Simulation summary

r2SCAN0+SOC predicts that SbInF6 [R-3] has an atomic volume of 17 A^3/atom.
PBEsol gives rhombohedral Sr2CuO2Cl [R-3m] an atomic volume of 21 A^3/atom. In experiments on Sr2CuO2Cl (P3121), the volume is 21.34 Å³/atom (diffraction).
BLYP gives hexagonal Hf2Al [P-62m] an electronic density of states near the Fermi level (within about 0.2 eV) of 0.714 states/eV per atom.
optB88-vdW predicts that GeSbTe3 [R3m] (-2.4% uniaxial strain along [1-100], other dimensions held) has a calculated energy gap of 0.0 eV.
PET-MAD-S 1.6 (machine-learned potential) gives Cu2SnO2 [C2/c] a B0 of 74 GPa.
r2SCAN gives MgPt2Al [I4/mmm] an electrical resistivity at 300 K of 4 uOhm cm.
r2SCAN predicts that tetragonal RuCu8 [I4/mmm] (at 3 GPa) (remark: without LO-TO splitting) has a highest-frequency Γ mode without LO–TO splitting of 245 cm^-1.
r2SCAN+D3(BJ) gives Y2S3 [P-3m1] an atomic volume of 25 A^3/atom. Experimentally, Y2S3 (P21/m) has a volume of 23.57 Å³/atom (293 K, diffraction).
HSE06 gives TaNbMn [Ima2] an atomic volume of 16 A^3/atom.
r2SCAN predicts that B3Al2N3P2 [R3m] has a crystallographic density Dx of 2.999 g/cm3, a mean nearest-neighbor separation of 1.756 Å, an a-axis length of 2.841 Å and an average distance from the B site to its first coordination shell of 1.691 Å.
HSE06 predicts that trigonal Mo4W5 [P-3m1] (+4.5% shear, axes [1-100] and [0001]) has a lowest zone-center optical phonon frequency (negative if imaginary) of 122.3 cm^-1.
PBEsol predicts that hexagonal Cd2MnS3 [P63mc] (remark: not the ground state) has a hole effective mass mh* harmonically averaged over directions of 0.401 m₀, a GH of 16.56 GPa, a polycrystalline Young's modulus (Hill) of 45.67 GPa, an elastic constant C11 of 86.17 GPa, an elastic constant C12 of 54.28 GPa and an elastic constant C13 of 46.89 GPa.